DFT results

trigonal ordered Zn0.5Cd0.5Se (P3m1) | PET-OMAD-S (machine-learned potential) | G_Hill 19.74 GPa | aggregate Young's modulus Y (VRH) 52.92 GPa | C11 79.97 GPa | C12 43.47 GPa | C13 37.86 GPa | C33 100.9 GPa
ScSbSeTe2 (P21/m), -3% biaxial strain in the (001) plane | PBE+D3(BJ) | V/N 27.9 Å3/atom
Cd5HgS6 (Cm) | DFT-PBEsol | cell length a 21.45 Å | cell length b 4.134 Å | unit-cell parameter c 7.152 Å | ρ 5.303 g/cc | average nearest-neighbor distance ⟨d_NN⟩ 2.527 Å | interaxial angle β in the conventional cell 109.4 deg
trigonal ordered Cd0.5Zn0.5O (P3m1) | MACE-MPA-0 (machine-learned potential) | formation energy -1.32 eV atom⁻¹
orthorhombic InAl2P2As (Imm2), same cell size and shape as GaAl2P2As | DFT-PBE | effective mass of electrons 0.33 m₀
tetragonal water (H2O) (P42nm) | r2SCAN+D3(BJ) | ρ 1.689 g/cc | average nearest-neighbor distance ⟨d_NN⟩ 0.984 Å | cell length a 3.349 Å | unit-cell parameter c 3.157 Å | minimum nearest-neighbour distance for H 0.984 Å [lab value: H2O (ice, P63/mmc): density = 921 kg/m³ (273 K)]
tungsten disulfide (WS2), free-standing 2D crystal, uniaxial Δa/a_0 = +4.5%, with a the shortest lattice vector | DFT (LDA) | valence band maximum below the vacuum level 5.78 eV
BaCaZr2O6 (P4/mmm) | r2SCAN+D3(BJ) | total energy with respect to the Imm2 structure 56.96 meV/atom
orthorhombic ordered Sn1.5Ge0.5SiN4 (Imm2) | DFT (LDA) | effective mass of electrons 0.19 m₀
monoclinic ordered CoNiGe0.5Si1.5 (Pm), ε_biax = -1.5% in the (001) plane | DFT-r2SCAN | computed band gap 0.00 eV
RuPO3, free-standing 2D crystal | DFT-r2SCAN | net spin moment 0.00 μ_B/atom
cubic Mg3Sn (Pm-3m) | DFT-PBEsol | mean density of states in a window of roughly ±0.2 eV centred on E_F 0.375 states/eV per atom
orthorhombic ZrSiSe4 (Cmmm) | DFT-PBE | V/N 24.0 Å3/atom
2H-copper indium oxide (P63/mmc), ε_biax = -3.6% in the (0001) plane | DFT (LDA) | lowest Γ-point phonon frequency excluding acoustic modes (imaginary reported as negative) 38.86 cm-1
tetragonal Fe2YSi2 (I4/mmm), same cell size and shape as Fe2ZrSi2 | DFT-PBEsol | computed band gap 0.00 eV
monoclinic ordered Ge0.5Si0.5O2 (Pc), uniaxially strained by +1.5% along [010], zero transverse strain | DFT-PBEsol | average nearest-neighbor distance ⟨d_NN⟩ 1.666 Å | minimum first-shell distance around O 1.619 Å | longest O–neighbour distance in the first coordination sphere 1.756 Å
BiMnO3 (Pnma) | DFT-r2SCAN | net spin moment 0.80 μ_B/atom [lab value: BiMnO3 (phase not stated): saturation moment per atom = 0.72 μB (polycrystal, bulk)]
cubic PZO | PBEsol+U | computed minimum direct band gap 2.341 eV
rhombohedral LaFe3B4O12 (R32) | DFT (LDA) (remark: not the ground state) | net spin moment 0.75 μ_B/atom
γ-TiCu (P4/nmm) | DFT-r2SCAN (remark: doubtful: it includes the strain energy of another functional's geometry) | energy relative to the CuPt-type phase -296.9 meV/atom
tetragonal KFe2As2 (I4/mmm), -4.5% uniaxial deformation along [110] | rev-vdW-DF2 | mean density of states in a window of roughly ±0.2 eV centred on E_F 0.775 states/eV per atom | spin polarization near E_F -53.67 % | maximum local spin moment 0.947 μB
orthorhombic SrGe6N8 (Imm2) | MACE-MPA-0 (machine-learned potential) | G_Hill 47.49 GPa | aggregate Young's modulus Y (VRH) 119.5 GPa | Voigt-Reuss-Hill Poisson ratio ν_VRH 0.258 | longitudinal sound speed in the polycrystalline material 5.410 km/s | isotropic aggregate V_S 3.088 km/s | Debye temperature Θ_D from the average sound velocity 422.6 K
tetragonal TiIn (P4/mmm) | DFT (LDA) | mean density of states in a window of roughly ±0.2 eV centred on E_F 0.884 states/eV per atom | ⟨v_F⟩ 3.449 10⁵ m/s
orthorhombic CsGaOSe (Pmm2), P = 0.5 GPa | DFT-PBEsol | longest Se–neighbour distance in the first coordination sphere 2.420 Å | change in cell volume -1.174 %
rhombohedral ordered HgTe0.5S0.5 (R-3m), same cell size and shape as Ga2TeS | DFT-PBE | computed band gap 0.00 eV
monoclinic sodium hydroxide (P21/m), uniaxially strained by +3% along [010], zero transverse strain | DFT-PBEsol | lowest Γ-point phonon frequency excluding acoustic modes (imaginary reported as negative) -331.7 cm-1
monoclinic GeSi2O6 (C2), -1.2% uniaxial deformation along [100] | DFT (LDA) | computed minimum direct band gap 4.649 eV
sulvanite-type copper niobium sulfide | AM05+U | V/N 20.6 Å3/atom [lab value: volume = 20.80 Å³/atom (294 K, diffraction)]
rhombohedral copper chromium disulfide (CuCrS2) (R-3m) | DFT-PBE | hole conductivity effective mass (directional harmonic mean) 0.543 m₀ | maximum local spin moment 2.795 μB [lab value: CuCrS2 (R3m): ordered moment = 2.37 μB (for Cr, by neutron diffraction)]
orthorhombic Li2BiNbO6 (Amm2) | MACE-MPA-0 (machine-learned potential) | lowest Γ-point phonon frequency excluding acoustic modes (imaginary reported as negative) 61.50 cm-1
FeVO4 (F222) | DFT-r2SCAN (remark: doubtful: it includes the strain energy of another functional's geometry) | formation energy -2.05 eV atom⁻¹ [lab value: FeVO4 (P-1): formation enthalpy = -277.72 kcal/mol (298 K)]
rhombohedral TaTiSi2 (R-3m) | MACE-MPA-0 (machine-learned potential) (remark: without LO-TO splitting) | maximum zone-center phonon frequency (no LO-TO splitting) 358 cm-1